MgZnO2 (space group P3m1), Ni substituting for Zn, 1 in 9 by HSE06 (remark: doubtful) → calculated largest energy gap near the Fermi level 2.152 eV [experiment: Mg0.5Zn0.5O (alloy): band gap = 4.5 eV (film, metastable solid solution)]
monoclinic O4 Sr1 W1 (space group C2/c, monoclinic) by PBEsol → calculated largest energy gap near the Fermi level 4.382 eV, calculated highest occupied to lowest unoccupied eigenvalue gap 4.382 eV
trigonal ordered Mg0.5Cd0.5S0.5Se0.5 (space group P3m1, trigonal) by HSE06@PBE → calculated largest energy gap near the Fermi level 2.654 eV, calculated highest occupied to lowest unoccupied eigenvalue gap 2.654 eV
monoclinic ordered TaAs0.75P0.25 (space group C2, monoclinic) by PBE0+D3(BJ) → calculated largest energy gap near the Fermi level 0.868 eV
SnSi3C4 (space group P-43m), P substituting for Si, 1 in 12 by r2SCAN → calculated largest energy gap near the Fermi level 1.948 eV, calculated highest occupied to lowest unoccupied eigenvalue gap 0.000 eV
MgCdZn2O4 (space group Pm) by r2SCAN → calculated largest energy gap near the Fermi level 1.238 eV, calculated highest occupied to lowest unoccupied eigenvalue gap 1.238 eV
rhombohedral Bi2 O6 Pb1 Zr1 (space group R3, rhombohedral), neutral V_Bi (site 1 of 2), 30 atoms per supercell by LDA → calculated largest energy gap near the Fermi level 1.118 eV, calculated highest occupied to lowest unoccupied eigenvalue gap 0.000 eV
rhombohedral ordered Mg0.5Hg0.5S (space group R3m, rhombohedral) by HSEsol → calculated largest energy gap near the Fermi level 1.648 eV, calculated highest occupied to lowest unoccupied eigenvalue gap 1.648 eV
In5AlN6 (space group P3m1) by PBE0 → calculated largest energy gap near the Fermi level 1.688 eV, calculated highest occupied to lowest unoccupied eigenvalue gap 1.688 eV
tetragonal BaTiO3 (space group P4mm), neutral Ba vacancy, 40-atom cell by PBEsol (remark: doubtful: the moment doesn't fit the electron count, so bands are partly filled on this k-mesh) → calculated largest energy gap near the Fermi level 1.826 eV, calculated highest occupied to lowest unoccupied eigenvalue gap 0.000 eV [experiment: undoped BaTiO3 (P4mm): band gap = 3.2 eV]
TaNbWSe4S2, sheet by PBEsol → calculated largest energy gap near the Fermi level 1.383 eV, calculated highest occupied to lowest unoccupied eigenvalue gap 0.257 eV
monoclinic ordered Ga1.5Al0.5S3 (space group Cm, monoclinic), neutral V_S (site 3 of 6), 30 atoms per supercell by HSE03 → calculated largest energy gap near the Fermi level 1.500 eV, calculated highest occupied to lowest unoccupied eigenvalue gap 1.500 eV
B1 N1, Sn_B in a sheet, 1/16 substitution by HSE06@PBE → calculated largest energy gap near the Fermi level 3.792 eV, calculated highest occupied to lowest unoccupied eigenvalue gap 1.423 eV, net μ_spin per cell 1 μ_B, largest local magnetic moment (spin contribution) 0.192 μ_B
orthorhombic LaTaO4, N_O (site 1 of 4), x_N = 12.5% by HSE06@PBE → calculated largest energy gap near the Fermi level 2.236 eV, calculated highest occupied to lowest unoccupied eigenvalue gap 1.666 eV, net μ_spin per cell 1 μ_B, largest local magnetic moment (spin contribution) 0.259 μ_B
tetragonal ordered Ge0.5Si2.5N4 (space group I-4, tetragonal), neutral Ge_Si (site 2 of 2), 28 atoms per supercell by HSE06 → calculated largest energy gap near the Fermi level 5.308 eV, calculated highest occupied to lowest unoccupied eigenvalue gap 5.308 eV
α-Ga2O3 (space group R-3c, rhombohedral) by HSE06@PBE → calculated largest energy gap near the Fermi level 4.458 eV, calculated highest occupied to lowest unoccupied eigenvalue gap 4.458 eV [experiment: band gap = 5.1 eV (α, corundum)]
willemite-II Si3N4, S_N, 1/16 substitution by GFN1-xTB (tight binding) → calculated largest energy gap near the Fermi level 3.065 eV, calculated highest occupied to lowest unoccupied eigenvalue gap 0.000 eV [experiment: undoped Si3N4 (γ, spinel, Fd-3m): band gap = 5.05 eV (direct)]
ZrHfO4 (space group P-4m2) by PBE0@PBE → calculated largest energy gap near the Fermi level 6.993 eV, calculated highest occupied to lowest unoccupied eigenvalue gap 6.993 eV
trigonal ordered In0.25Ga0.75Se0.75S0.25 (space group P3m1, trigonal), Al_In, 1/4 substitution by r2SCAN+D3(BJ) → calculated largest energy gap near the Fermi level 1.220 eV, calculated highest occupied to lowest unoccupied eigenvalue gap 1.220 eV
cubic Co1 Cr4 Mg1 O8 (space group F-43m, cubic) by HSE06 (remark: not the ground state) → calculated largest energy gap near the Fermi level 4.163 eV, calculated highest occupied to lowest unoccupied eigenvalue gap 4.163 eV, largest local magnetic moment (spin contribution) 2.910 μ_B
tetragonal Hf1 O8 Si1 Zr2 (space group I-4, tetragonal) by HSE06@PBE → calculated largest energy gap near the Fermi level 6.202 eV, calculated highest occupied to lowest unoccupied eigenvalue gap 6.202 eV
wurtzite AlN (space group P63mc), neutral N vacancy, 48-atom cell by HSE06@PBE → calculated largest energy gap near the Fermi level 3.178 eV, calculated highest occupied to lowest unoccupied eigenvalue gap 0.872 eV, net μ_spin per cell 1 μ_B, largest local magnetic moment (spin contribution) 0.109 μ_B [experiment: undoped AlN (wurtzite, P63mc): band gap = 6.1 eV (0 K)]
trigonal Ga2 In1 N3 (space group P3m1, trigonal) by PW91 → calculated largest energy gap near the Fermi level 0.330 eV, calculated highest occupied to lowest unoccupied eigenvalue gap 0.330 eV
Sn2Ge2SSe3 (space group Pm), neutral Se vacancy (site 4 of 6), 32-atom cell by rVV10 → calculated largest energy gap near the Fermi level 0.501 eV, calculated highest occupied to lowest unoccupied eigenvalue gap 0.501 eV
tetragonal Hf1 O4 Sn1 (space group I4_1/amd, tetragonal), vanadium replacing Hf, 1/4 substitution by PBEsol0 (remark: doubtful) → calculated largest energy gap near the Fermi level 3.530 eV
Pt1 S1 Se2 Sn1 Te1, neutral V_Te in a sheet, 36 atoms per supercell by HSE06 → calculated largest energy gap near the Fermi level 0.811 eV, calculated highest occupied to lowest unoccupied eigenvalue gap 0.811 eV
trigonal ordered W0.5Mo0.5Se1.5Te0.5 (space group P3m1, trigonal) by PBE0@PBE → calculated largest energy gap near the Fermi level 1.748 eV, calculated highest occupied to lowest unoccupied eigenvalue gap 1.748 eV
monoclinic In2Ge2O7 by HSE06@PBE → calculated largest energy gap near the Fermi level 3.442 eV, calculated highest occupied to lowest unoccupied eigenvalue gap 3.442 eV [experiment: band gap = 4.43 eV]
triclinic Al1 As3 Ga1 In1 (space group P1, triclinic), neutral Al_Ga (site 2 of 2), 24 atoms per supercell by HSE06@PBE → calculated largest energy gap near the Fermi level 1.172 eV, calculated highest occupied to lowest unoccupied eigenvalue gap 1.172 eV
rhombohedral ordered PbS0.5Se0.5 (space group R-3m, rhombohedral) by HSE06@PBE → calculated largest energy gap near the Fermi level 0.798 eV, calculated highest occupied to lowest unoccupied eigenvalue gap 0.798 eV [experiment: PbS0.5Se0.5 (alloy, Fm-3m): band gap = 0.33 eV (300 K)]
GaAlAs2 (space group P3m1), Cd substituting for Ga (site 3 of 3), 1 in 9 by PBE (remark: doubtful) → calculated largest energy gap near the Fermi level 0.749 eV
tetragonal O3 Pb1 Ti1 (space group P4mm, tetragonal), neutral H_i, 30 atoms per supercell by LDA → calculated largest energy gap near the Fermi level 1.768 eV, calculated highest occupied to lowest unoccupied eigenvalue gap 0.000 eV